A (100) slab of Fr2SnI4 (around 9 Å in thickness, indices relative to the ordered structure's axes, outermost I exchanged for Br) was studied in DFT (r2SCAN), where its E_vac − E_CBM equals 3.16 eV.

Within vdW-DF3-opt2, a free-standing 2D crystal of HfZrS2Se2 (Cm, no. 8) (layer count 2) is found to have an E_vac − E_CBM of 5.32 eV.

A (010) slab of AuAsTe (Cm, no. 8) (6.0 Å thick) was studied in mBEEF, where its E_vac − E_CBM equals 5.07 eV.

The (010) surface of In5AsSb4 (Cm) (4.6 Å film) was studied in hybrid DFT (HSE06), where its E_vac − E_CBM equals 3.54 eV.

Within r2SCAN+D3(BJ), the (100) surface of Ga2O3 (Pbcn) (3.7 Å film) is found to have an E_vac − E_CBM of 4.40 eV. Measurements on Ga2O3 (C2/m) find an electron affinity of 4 eV (single crystal, (100) face, photoemission spectroscopy).

Within DFT (r2SCAN), a (001) slab of SrLa2SnO6 (P2_1/c, no. 14) (6.0 Å thick) is found to have an E_vac − E_CBM of 2.63 eV.

Within HISS+SOC, a (11-20) slab of K5AuP2 (R-3m, no. 166) (11.1 Å thick) is found to have an E_vac − E_CBM of 1.70 eV.

A (010) slab of In4AlAsSb4 (Imm2, no. 44) (9.0 Å thick) was studied in hybrid DFT (HSE06), where its E_vac − E_CBM equals 3.75 eV.

A free-standing 2D crystal of CaFAt (P4/nmm, no. 129) (1L) was studied in HSE06+D3, where its E_vac − E_CBM equals 2.13 eV.

A free-standing 2D crystal of SnGeTe2 (Pmc2_1, no. 26) (layer count 3) was studied in hybrid DFT (HSE06) (remark: doubtful), where its E_vac − E_CBM equals 3.23 eV.

Within r2SCAN+rVV10, a (110) slab of FrInO2 (I-42d, no. 122) (11.2 Å thick) is found to have an E_vac − E_CBM of 2.97 eV.

Within HSE06+D3, a free-standing 2D crystal of In7GaSe8 (R3m, no. 160) (layer count 2) (remark: doubtful) is found to have an E_vac − E_CBM of 4.33 eV.